DFT results

monoclinic HfO2 (P21/c), at 7.5 GPa by DFT-PBEsol -> calculated smallest direct gap 4.363 eV; vs expt.: HfO2 (monoclinic, P21/c) at ambient pressure: smallest direct gap 5.61 eV (powder, 300 K, diffuse reflectance)
GeSiCSn (P3m1) by DFT-PBE -> density of states within about 0.2 eV of the Fermi level 0.215 states/eV per atom
PbSnGe2 (R3m) by SCAN (remark: doubtful: it includes the strain energy of another functional's geometry) -> formation energy 0.13 eV per atom
InBN2 (P-4m2), +0.5% uniaxial strain along [110] by DFT (LDA) -> energy relative to the unstrained cell 0.170 meV/atom, uniaxial stress, positive in tension 1.111 GPa
NbLaO4 (P-4m2) by MACE-MPA-0 (machine-learned potential) -> volume 12.8 Å³ per atom; vs expt.: NbLaO4 (C2/c): volume 13.85 Å³/atom (diffraction)
ordered Sn0.5Ge0.5 (F222) by DFT-PBEsol -> volume 22.8 Å³ per atom
Mo4SSe7 (Pm), -2% uniaxial strain along [100] by rVV10 (remark: doubtful) -> electron effective mass 0.58 electron masses
In3PdNi2 (Cmmm) by WC -> density of states within about 0.2 eV of the Fermi level 0.501 states/eV per atom
AgNi (Cmmm) by revTPSS -> calculated band gap 0.00 eV
ordered Cu3P0.5As0.5 (P4/mmm) by PET-OMAD-S (machine-learned potential) (remark: without LO-TO splitting) -> highest zone-center phonon 228 cm⁻¹
PbHfSr2O6 (Fm-3m) by SevenNet-0 (machine-learned potential) -> shear modulus (Hill average) 44.03 GPa, Young's modulus (Hill average) 119.0 GPa, elastic constant C11 255.5 GPa, elastic constant C12 72.67 GPa, elastic constant C44 25.70 GPa
ZrSiO4 (P21212) by MS2 -> electron effective mass 0.99 electron masses